When Mo1 S4 Ti1 (#6) is calculated with LDA, the ΔHf is -1.2 eV per atom.
We ran r²SCAN on neutral palladium on the lutetium site in AuCu3-type LuPd3 (32 atoms per supercell) (remark: doubtful) and found that its density of states within about 0.4 eV of the Fermi energy is 0.603 states/eV per atom.
When the (010) surface of MgCdZn2Te4 (Cm) (6.6 Å film) is calculated with LAK (remark: doubtful: it includes the strain energy of another functional's geometry), the E_surf is 0.3 J/m².
We ran LDA on a neutral N vacancy (next to 6 Zr) in TiZr2N3 (P-3m1) (24-atom cell) and found that its density of states within about 0.4 eV of the Fermi energy is 0.400 states/eV per atom.
We ran PBE on Co1 Ni1 Si1 Sn1 (#99) and found that its theoretical energy gap is 0.0 eV.
We ran PBE on a fluorine dopant on an oxygen site (site 1 of 2) in BaZrO3 (barium zirconate) (#140) (1 out of 18) and found that its unit cell dimension a is 6.003 Å, its c-axis length is 8.447 Å, its mean distance between the dopant and its 2 nearest neighbours is 2.239 Å and its relative variation of the volume per atom is 0.609 %.
When a freestanding sheet of Bi2 Ge1 Te4 (#166) (2-layer stack) is calculated with r²SCAN+rVV10, the theoretical minimum direct band gap is 0.828 eV. When bulk Bi2 Ge1 Te4 (R-3m) is measured, the band gap is 0.18 eV.
We ran r²SCAN on Hf1 Si8 Ta2 Ti1 (#6) and found that its density of states within about 0.4 eV of the Fermi energy is 0.383 states/eV per atom.
We ran rev-vdW-DF2 on the (100) B2 In1 Mn2 surface (#65) (d_slab = 7.2 Å) (remark: doubtful) and found that its density of states within about 0.2 eV of the Fermi energy is 1.270 states/eV per atom.
We ran LDA on the (111) fluorite-type nickel disilicide surface (d_slab = 18.9 Å) (remark: doubtful: it includes the strain energy of another functional's geometry) and found that its E_surf is 1.3 J/m².
We ran PBE on C1 In2 Te1 (#160) and found that its ΔHf is 0.5 eV per atom.
When a neutral hafnium vacancy (site 2 of 2) in C4 Hf3 Ti1 (#12) (32 atoms per supercell) is calculated with PBEsol, the density of states within about 0.4 eV of the Fermi energy is 0.275 states/eV per atom.
When the (100) Fe1 S1 Te1 surface (#31) (d_slab = 9.0 Å) is calculated with PBEsol (remark: doubtful), the work function Φ is 4.9 eV.
When a neutral silicon vacancy (site 3 of 14) in C1 Ge1 Si14 (#156) (supercell size: 48 atoms, reference: pure elements) is calculated with PBEsol, the E_f is 2.8 eV.
We ran HSE06@PBE on the (11-20) B1 Li1 Se2 surface (#156) (d_slab = 5.3 Å) and found that its IP is 5.7 eV.
When the (001) As2 Co1 Ni1 surface (#58) (d_slab = 3.6 Å) is calculated with PBE, the theoretical energy gap is 0.0 eV.
We ran PBEsol on a neutral carbon vacancy (site 1 of 6) in C2 Si1 Sn1 (#156) (supercell size: 36 atoms, reference: pure elements) and found that its E_f is 1.2 eV.
We ran rSCAN on Ag1 Cu1 I2 (#11) and found that its theoretical energy gap is 1.5 eV.
When a neutral zinc vacancy in wurtzite zinc sulfide ((0001)-oriented, in-plane biaxial strain of -0.5%, supercell size 36 atoms) is calculated with HSE03 (remark: doubtful), the net spin magnetisation per cell is 2 Bohr magnetons.
We ran r²SCAN on a freestanding sheet of Ge2 Sb1 Sc1 Se5 (remark: doubtful) and found that its IP is 6.4 eV.
We ran r²SCAN on a neutral Sc-on-Ru antisite in ScRu (R-3m) (under +2% of biaxial strain in the (111) plane, 32-atom cell, Sc-rich) (remark: doubtful: it includes the strain energy of another functional's geometry) and found that its E_f is -0.4 eV.
When neutral cadmium on the zinc site (site 2 of 3) in Cd1 O2 Zn1 (#8) (36 atoms per supercell) is calculated with PBE, the mean outward displacement of first-shell atoms from the defect site is 0.188 Å and the maximum host-atom displacement Δr_max is 0.201 Å.
When a neutral W vacancy in W (Im-3m) (32-atom cell) is calculated with PBE, the mean outward displacement of first-shell atoms from the defect site is -0.022 Å and the maximum host-atom displacement Δr_max is 0.025 Å.
When Cl2 K1 Na1 (#123) is calculated with PBEsol, the cell volume per atom is 26 Å³ per atom.
We ran PBE0@PBE on the (11-20) surface of ferroelectric LiTaO3 (R3c) (5.1 Å film) and found that its IP is 7.9 eV.
We ran PBEsol on N2 W1 Zr1 (#187) and found that its unit cell dimension a is 3.641 Å, its c-axis length is 4.379 Å, its density is 10.01 g cm⁻³, its mean nearest-neighbour (NN) spacing is 2.102 Å and its shortest interatomic contact is 2.102 Å.
We ran PBEsol on Cd1 Se2 Zn1 (#115) and found that its theoretical energy gap is 0.7 eV. When Cd1 Se2 Zn1 (alloy, F-43m) is measured, the band gap is 2.1 eV (experimental value quoted from Adachi's 2009 compilation).
When Ge1 O4 Sn1 (#65) is calculated with LDA, the theoretical energy gap is 1.0 eV.
When Al1 Cu2 Ga2 In1 O8 (#6) is calculated with MACE-MPA-0 (machine-learned potential), the arithmetic mean of the Voigt and Reuss shear moduli is 41.21 GPa, the aggregate Young's modulus Y (VRH) is 113.9 GPa, the highest Gamma-point phonon wavenumber of the calculated cell is 651.6 cm⁻¹, the energy relative to the composition-weighted average of InGaCuO4 and AlGaCuO4 in their R3m forms is -2.695 meV/atom, the Poisson's ratio (Voigt–Reuss–Hill average) is 0.382 and the longitudinal sound velocity vl (polycrystalline) is 6.167 km/s.
When the (001) epsilon-iron monosilicide surface (d_slab = 8.8 Å) is calculated with r²SCAN (remark: doubtful), the work function Φ is 4.6 eV.
When the (001) Cd1 O5 Se2 surface (#15) (d_slab = 10.4 Å) is calculated with PBEsol+D3, the electron affinity is 3.5 eV.
We ran LDA on C3 Ge1 Si1 Sn1 (#8) and found that its directionally averaged hole effective mass (harmonic mean) is 0.464 m₀ and its energy relative to the composition-weighted average of SnSi2C3 and SnGe2C3 in their P3m1 forms is -2.292 meV/atom.